Simulation summary

PET-OMAD-S (machine-learned potential) predicts that CuIrAl₄ (P4/mmm) (SL with (m, n) = (1, 1)) has an atomic volume of 16.3 A^3/atom.
PET-OMat-S (machine-learned potential) predicts that CaRhSi (P4/nmm) has an atomic volume of 20.1 A^3/atom.
HSE06 predicts that Ta₆FeRu (C2/m) (SL with (m, n) = (2, 2)) has an atomic volume of 16.4 A^3/atom.
SG4 predicts that zinc-blende HgSe (F-43m) has an atomic volume of 29.0 A^3/atom. Experimentally, it has a volume of 28.15 Å³/atom (diffraction).
PBEsol gives Ba₂NiPtRu₂Ge₄ (P4̄m2) (SL with (m, n) = (2, 2)) an atomic volume of 20.5 A^3/atom.
SevenNet-l3i5 (machine-learned potential) gives TaNbCr4 (F-43m) an atomic volume of 14.0 A^3/atom.
PET-OMat-S (machine-learned potential) gives TiGeO₄ (P2₁) (SL with (m, n) = (4, 4)) an atomic volume of 18.9 A^3/atom.
HISS predicts that TaIr₅ (C2/m) has an atomic volume of 14.4 A^3/atom.
PBEsol gives chalcopyrite MgSiAs₂ an atomic volume of 23.3 A^3/atom.
r²SCAN predicts that HfSnTe4 (P3m1) (1 + 1 superlattice) has an atomic volume of 34.0 A^3/atom.
PET-OMat-S (machine-learned potential) gives Nb₂Co (I4/mcm) an atomic volume of 15.7 A^3/atom.
SevenNet-l3i5 (machine-learned potential) predicts that MoWRhCo (Pmmm) (SL with (m, n) = (2, 2)) has an atomic volume of 13.9 A^3/atom.
r²SCAN gives Ni₂Al (I4/mcm) an atomic volume of 11.9 A^3/atom.
PET-MAD-S 1.6 (machine-learned potential) predicts that MoWCr₄ (Pmma) (SL with (m, n) = (2, 2)) has an atomic volume of 12.8 A^3/atom.
PBEsol predicts that YPtNiIn (P6₃mc) has an atomic volume of 18.4 A^3/atom.
r2SCAN+rVV10 predicts that A15 Mo₃Ge has an atomic volume of 14.9 A^3/atom.
r²SCAN gives NbVC2 (P4/mmm) (1 + 1 superlattice) an atomic volume of 10.2 A^3/atom.
PET-OMAD-S (machine-learned potential) predicts that HfTiC (R3̄m) (SL with (m, n) = (2, 2)) has an atomic volume of 14.6 A^3/atom.
LDA predicts that Cr₄AsP (P4/mmm) (SL with (m, n) = (1, 1)) (remark: not the ground state) has an atomic volume of 13.3 A^3/atom.
PBEsol predicts that LiCoIrSi (R3̄m) (SL with (m, n) = (2, 2)) has an atomic volume of 11.0 A^3/atom.
r2SCAN+rVV10 predicts that Sn2Bi2Te3Se3 (Pm) (1 + 1 superlattice) has an atomic volume of 30.4 A^3/atom.
PBEsol predicts that ZnSiO3 (R3c) has an atomic volume of 8.4 A^3/atom. When ZnSiO3 (C2/c) is measured, the volume is 11.05 Å³/atom (diffraction).
PBEsol gives SnAu (P6/mmm) (3 + 3 superlattice) an atomic volume of 22.4 A^3/atom. Experiment gives SnAu (P63/mmc) a volume of 22.35 Å³/atom (diffraction).
r2SCAN+D4 gives Au₃GaTe₂Se₂ (Fmm2) (SL with (m, n) = (1, 1)) an atomic volume of 27.0 A^3/atom.
LDA gives Hf4ZnSn (P4/nmm) (2 + 2 superlattice) an atomic volume of 19.6 A^3/atom.
PET-MAD-S 1.6 (machine-learned potential) predicts that Pd₆SnPb (R3̄m) (SL with (m, n) = (2, 2)) has an atomic volume of 16.5 A^3/atom.
r²SCAN gives Ca₂Sn₄Se₃S₃ (P2/m) (SL with (m, n) = (1, 1)) an atomic volume of 25.9 A^3/atom.
PET-OMAD-S (machine-learned potential) gives In₂AlPBi₂ (I4̄m2) an atomic volume of 31.3 A^3/atom.
PBEsol predicts that Sc₄InGaS₂ (P6̄m2) (SL with (m, n) = (1, 1)) has an atomic volume of 19.5 A^3/atom.
r²SCAN predicts that In₂NbVO₈ (C2/m) (SL with (m, n) = (2, 2)) has an atomic volume of 14.2 A^3/atom.
PBEsol gives Ir₃Ge₂ (P3̄m1) an atomic volume of 15.2 A^3/atom.
r²SCAN predicts that LiLuPdGe (F-43m) has an atomic volume of 16.4 A^3/atom.